Task: estimate the hybrid DFT (HSE06) result for Ag2ZrTe3 (No. 12).
Answer: calculated bandgap energy 0.89 eV

Task: estimate the r2SCAN+rVV10 result for Sr2BC2N2(CN) (No. 8).
Answer: calculated bandgap energy 0.56 eV

Task: estimate the r2SCAN+U result for Ni5MnO6 (No. 164).
Answer: calculated bandgap energy 2.89 eV

Q: What does DFT (r2SCAN) give for Sr3LuTa7O22 (P312)?
A: The calculated bandgap energy is 4.08 eV.

Q: What does DFT-PBE give for Tm4Nb2O11 (No. 8) (remark: 4f levels left out)?
A: The calculated bandgap energy is 3.35 eV.

Task: estimate the hybrid DFT (HSE06) result for silver tetrabromomercurate (No. 65).
Answer: calculated bandgap energy 1.78 eV

Q: What does hybrid DFT (HSE06) give for CaTiN2 (P4/nmm)?
A: The calculated bandgap energy is 1.91 eV.

Q: What does PBE+U give for BiCrO3 (I-42d)?
A: The calculated bandgap energy is 0.00 eV.
Measurements on BiCrO3 (C2/c) find a band gap of 2.7 eV (approximate value).

Q: What does r2SCAN+U+rVV10 give for FePdCl6 (No. 5)?
A: The calculated bandgap energy is 0.75 eV.

Q: What does DFT (r2SCAN) give for WFe4CoAl4 (No. 129)?
A: The calculated bandgap energy is 0.00 eV.

Q: What does hybrid DFT (HSE06) give for double perovskite Cs2InSbBr6?
A: The calculated bandgap energy is 0.45 eV.

Q: What does hybrid DFT (HSE06) give for K2Ba4AuBi3 (No. 139)?
A: The calculated bandgap energy is 0.95 eV.

Task: estimate the DFT (r2SCAN) result for HT-CuCN (R3m).
Answer: calculated bandgap energy 2.56 eV

Q: What does r2SCAN+U give for BaYFe4O7 (No. 5)?
A: The calculated bandgap energy is 1.27 eV.

Q: What does DFT (r2SCAN) give for double perovskite Sr2LuNbO6?
A: The calculated bandgap energy is 3.63 eV.

Task: estimate the DFT (r2SCAN) result for Re2B (No. 70).
Answer: calculated bandgap energy 0.00 eV
Measurements on Re2B (hexagonal) find a band gap of 0 eV (a metal, no gap).

Task: estimate the r2SCANh result for NaZnN (No. 31).
Answer: calculated bandgap energy 0.25 eV

Task: estimate the DFT (r2SCAN) result for NiTiS2 (P-3m1).
Answer: calculated bandgap energy 0.00 eV

Task: estimate the DFT (r2SCAN) result for UGe2 (Cmcm) (no spin).
Answer: calculated bandgap energy 0.00 eV
As measured, UGe2 (Cmmm) has a band gap of 0 eV (a metal, no gap).

Task: estimate the DFT-PBE result for ErVB3 (No. 11) (remark: 4f levels left out).
Answer: calculated bandgap energy 0.00 eV

Q: What does hybrid DFT (HSE06) give for GeH2Cl2 (No. 36)?
A: The calculated bandgap energy is 6.13 eV.

Q: What does DFT-PBE give for SiAs2O5 (No. 18)?
A: The calculated bandgap energy is 4.54 eV.

Q: What does r2SCANh give for RuPb2H6 (Fm-3m)?
A: The calculated bandgap energy is 2.22 eV.

Task: estimate the DD-r2SCANH with spin-orbit coupling result for CaLaH5 (No. 160).
Answer: calculated bandgap energy 1.84 eV

Q: What does hybrid DFT (HSE06) give for KFePdF6 (Pmma)?
A: The calculated bandgap energy is 2.96 eV.

Q: What does r2SCAN+rVV10 give for Tl2HgSiTe4 (No. 125)?
A: The calculated bandgap energy is 0.51 eV.

Task: estimate the HSE06+D3 result for lead fluoroberyllate (No. 164).
Answer: calculated bandgap energy 6.30 eV

Task: estimate the DFT (r2SCAN) result for Li5Ti4F18 (No. 148).
Answer: calculated bandgap energy 0.00 eV

Task: estimate the r2SCANh result for Si2SeS3 (Cm).
Answer: calculated bandgap energy 3.73 eV

Task: estimate the hybrid DFT (HSE06) result for As2SeS2 (No. 31).
Answer: calculated bandgap energy 1.52 eV
Experimentally, As2SeS2 (amorphous) has an optical gap of 2.1 eV.

Q: What does hybrid DFT (HSE06) give for TlBaO2Br (No. 12)?
A: The calculated bandgap energy is 3.86 eV.

Task: estimate the DFT (r2SCAN) result for Si(BO3)Cl (P-1).
Answer: calculated bandgap energy 6.84 eV